At the DFT-PBE level, Zn2GeSiN4 (Pc) shows a cell volume per atom of 11 Å³ per atom.
According to SevenNet-l3i5 (machine-learned potential), MnP-type nickel germanide has a cell volume per atom of 14 Å³ per atom. When NiGe (Pnma) is measured, the volume is 13.40 Å³/atom (diffraction).
According to SevenNet-0 (machine-learned potential), GeSi₃O₈ (P2/m, #10) has a cell volume per atom of 8 Å³ per atom.
At the DFT-PBE level, In₇Mo (Im3̄m, #229) (remark: not the ground state) shows a cell volume per atom of 24 Å³ per atom.